- BiLi6Sb (space group Pmmn), (2,2) superlattice: MS2 theoretical band gap 0.5 eV
- HgMgSe2 (space group P3m1): HSE06+D3(BJ) theoretical band gap 1.2 eV
- B1 calcium sulfide: WC theoretical band gap 2.2 eV [measured: band gap = 4.41 eV]
- rock-salt ScP (space group Fm-3m): MS2 theoretical band gap 0.0 eV [measured: band gap = 1.1 eV]
- NaSbN2 (space group R-3m): HSE06@PBE theoretical band gap 2.8 eV
- Li7NaSe4 (space group P-43m): HSE06@PBE theoretical band gap 3.9 eV
- zinc-blende gallium antimonide, +3% uniaxial deformation along [001]: r2SCAN+rVV10 theoretical band gap 0.3 eV [measured: unstrained GaSb (sphalerite, F-43m): band gap = 0.72 eV]
- YRbS2 (space group R-3m): HSE06@PBE theoretical band gap 3.3 eV [measured: YRbS2 (R-3m): band gap = 4.04 eV (doped, band edge in photoluminescence excitation)]
- zinc-blende AlP (space group F-43m), -1% uniaxial strain along [111]: GW (G0W0 from PBE) theoretical band gap 2.3 eV [measured: unstrained AlP (zincblende, F-43m): band gap = 2.41 eV (298 K, indirect)]
- diamond (carbon): DFT (PBEsol) theoretical band gap 4.0 eV [measured: band gap = 5.4 eV (diamond, 0 K)]
- Zn2STe (space group R3m), +2.25% biaxial strain in the (0001) plane, other dimensions held: HSE06@PBE theoretical band gap 1.1 eV [measured: unstrained ZnS0.5Te0.5 (alloy): band gap = 2.36 eV]
- B3N2P (space group I-4m2), (100)-plane biaxial strain: +2%: HSE06@PBE theoretical band gap 1.9 eV